Calculated properties

crystal  space group  system  method  remark  result  experiment
ordered Hf0.4Zr0.2Ti0.4N  Cm, #8  -  PET-OMat-S (machine-learned potential)  -  bulk modulus 255 GPa  -
Fe6MnPdPt2  P4mm, #99  uniaxial ε_[001] = +1%, ε_⊥ = 0  PBEsol  -  magnetic moment 1.66 μB/atom  -
Sr2RuSnO6  I4/m  +1.5% uniaxial strain along [110]  PBEsol  -  magnetic moment 0.20 μB/atom  -
Al4Ba  I4/mmm, #139  biaxially strained by +3% in the (001) plane  r²SCAN+D3(BJ)  -  density of states within about 0.2 eV of the Fermi level 0.271 states/eV per atom; energy relative to the unstrained cell 13.09 meV/atom; mean in-plane stress, positive in tension 2.763 GPa  -
Mn2CoNi  Pmmm  +2% biaxial strain in the (001) plane  LDA  -  density of states within about 0.4 eV of the Fermi level 1.364 states/eV per atom; largest spin moment on one atom 2.085 μB  -
sellaite (magnesium difluoride)  -  biaxially strained by -1% in the (001) plane  PBEsol  -  computed band gap 6.80 eV  unstrained MgF2 (P42/mnm): band gap 12.0 eV
matlockite (PbFCl)  P4/nmm  -  PBE  -  lattice constant a 4.143 Å; lattice constant c 7.369 Å; density 6.869 g/cm³; mean distance to the nearest neighbour 2.751 Å  a = 4.09, c = 7.21 Å (matlockite), density 7.12 g/cm³ (matlockite, microbalance)
Co2Fe2N  P4/mmm, #123  10 GPa  PBE  -  magnetic moment 1.55 μB/atom  -
stannite CuGaS4Zn2  -  uniaxial strain ε = +1.5% along [001]  PBEsol  -  mean transverse strain -0.561 %  -
CsRbAgAuCl6  F-43m  -  TPSS  -  formation energy -1.02 eV/atom  -
hafnium germanate  P2_1/c, #14  -  revPBE  -  hole mass (harmonic mean over directions) 1.910 m_e  -
ScGa2Al3N6  C2/m  -  PBEsol  -  computed smallest direct gap 2.948 eV  -
Zr3Sc  Pm-3m  +2.25% shear strain between [110] and [001]  PBEsol  -  density of states at the Fermi level 1.607 states/eV per atom  -
tetragonal perovskite strontium zirconium oxide  -  -  rigid-ion Morse (force field)  -  volume 14.1 Å³/atom  SrZrO3 (Pnma): volume 13.79 Å³/atom (diffraction)
PtPd2Ni3Si3  Amm2  -0.8% biaxial strain in the (010) plane  PET-OMAD-S (machine-learned potential)  -  energy relative to the unstrained cell 1.092 meV/atom; mean in-plane stress, positive in tension -1.846 GPa  -
AuInS3  Cc, #9  biaxially strained by -0.75% in the (001) plane  HSE06@PBE  -  computed smallest direct gap 2.409 eV  -
CdCuO6Zn4  Cm, #8  -  SevenNet-l3i5 (machine-learned potential)  without LO-TO splitting  highest zone-center phonon 513 cm-1  -
ordered Mg0.5Zn0.5Cl2  C2/m, #12  -  LDA  -  computed band gap 4.10 eV  -
F4NaV  P2_1/c, #14  -  PBE+U  -  formation energy -3.20 eV/atom  -
NbO4V  I-4m2, #119  treated as non-magnetic  HSEsol  -  computed band gap 0.00 eV  -
BInP2  P-4m2, #115  biaxially strained by +1% in the (001) plane  PBE  -  energy relative to the unstrained cell 1.596 meV/atom; mean in-plane stress, positive in tension 1.567 GPa  -
H2HfO6Te  R-3, #148  -  PBE  without LO-TO splitting  highest zone-center phonon 1311 cm-1  -
CrB-type CuZr  -  -  r2SCAN  -  lattice constant a 3.237 Å; lattice constant b 10.46 Å; lattice constant c 4.114 Å; density 7.382 g/cm³; mean distance to the nearest neighbour 2.639 Å; shortest distance from Cu to its first shell of neighbours 2.529 Å  CuZr (amorphous): density 7.3 g/cm³
Ru5Ta4Ti  P4/mmm, #123  -  WC  -  density of states within about 0.2 eV of the Fermi level 0.901 states/eV per atom  -
ZnHfO3  Cm  -  SevenNet-l3i5 (machine-learned potential)  -  formation energy -2.54 eV/atom  -
Co4MnNi3  P-4m2, #115  -  PBE  -  magnetic moment 1.42 μB/atom  -
AsBaGeNi2  Cm, #8  -  LAK  -  density of states within about 0.4 eV of the Fermi level 0.550 states/eV per atom  -
CGeSi2  Pmm2, #25  +4.5% shear, axes [100] and [001]  PBEsol+SOC  -  density of states within about 0.2 eV of the Fermi level 0.150 states/eV per atom; mean Fermi velocity 4.781 10⁵ m/s  -
AlC2GeTa4  P-6m2, #187  -  PET-OMat-S (machine-learned potential)  -  shear modulus (Hill average) 107.9 GPa; Young's modulus (Hill average) 273.4 GPa; elastic constant C11 308.8 GPa; elastic constant C12 111.7 GPa; elastic constant C13 150.3 GPa; elastic constant C33 320.7 GPa  -
NiAl3  P-6m2  -  MACE-MPA-0 (machine-learned potential)  -  formation energy -0.21 eV/atom  NiAl3 (ε, Pnma): formation enthalpy -0.3905 eV/atom
ε-indium(II) selenide  -  biaxially strained by -2.4% in the (0001) plane  LDA  -  lowest optical phonon at the zone centre (negative if imaginary) 16.55 cm⁻¹  -
Co3PtRh  R3m, #160  -  MACE-MPA-0 (machine-learned potential)  -  shear modulus (Hill average) 95.44 GPa; Young's modulus (Hill average) 248.9 GPa; elastic constant C11 395.8 GPa; elastic constant C12 153.6 GPa; elastic constant C13 118.3 GPa; elastic constant C33 342.3 GPa  -